| Crystal | Symmetry | System | measured | Functional | Result |
|---|---|---|---|---|---|
| CdCuAgSiTe₄ | I-4, No. 82 | - | - | HSE | calculated least direct gap 1.47 eV; calculated band gap with spin-orbit coupling 1.25 eV |
| In₂HgCu₂S₅ | Cm, No. 8 | - | - | HSE06+D3 | calculated band gap 0.89 eV |
| B31 RhGe | - | - | formation enthalpy -110 kJ/mol (by direct synthesis calorimetry) | r²SCAN | formation energy -0.56 eV per atom |
| AgPdSc₂ | P4/mmm, No. 123 | - | - | r²SCAN | shear modulus 34 GPa; Young's modulus 92 GPa |
| FeB-type HfSi | Pnma | - | - | a learned potential, Reuss's bound at 300 K, on a structure that the potential relaxed and DFT didn't | Reuss bulk modulus at 300 K by a learned potential 153.7 GPa |
| Pd₄Sr₇ | C2/m, No. 12 | - | - | r²SCAN | density 4.85 g/cm³; energy above competing phases 54 meV/atom; cohesive energy 3.08 eV/atom; states at Fermi level 0.30 per eV per atom |
| Fe2Co2Ga | R-3m | - | - | r²SCAN | density 8.49 g/cm³; energy above competing phases 46 meV/atom; cohesive energy 4.50 eV/atom; states at Fermi level 0.50 per eV per atom |
| IrTi₅ | Cmmm, No. 65 | (041) facet | - | r²SCAN | work function 3.60 eV |